HgNi3O4 (space group Pmmm); r2SCAN+U; bulk elastic modulus 181 GPa
molybdenum bromide MoBr3 (space group Fddd); r2SCAN+U+rVV10; bulk elastic modulus 20 GPa
calcium nickel oxide CaNiO2 (space group Fd-3m); r2SCAN+U; bulk elastic modulus 155 GPa
Ti4BeN2 (space group Cmcm); r2SCAN; bulk elastic modulus 196 GPa
manganese germanide Mn3Ge (space group Pm-3n); r2SCAN; bulk elastic modulus 79 GPa [experiment: Mn3Ge (hexagonal, P63/mmc): bulk modulus = 66 GPa (resonant ultrasound spectroscopy)]
BaMgTiTe4 (space group I-4); r2SCAN+rVV10; bulk elastic modulus 23 GPa
zirconium tantalum copper carbide Zr2Ta2CuC3 (space group P63/mmc); r2SCAN; bulk elastic modulus 214 GPa
intermetallic Ta3Ru5 (space group Cmmm); r2SCAN; bulk elastic modulus 281 GPa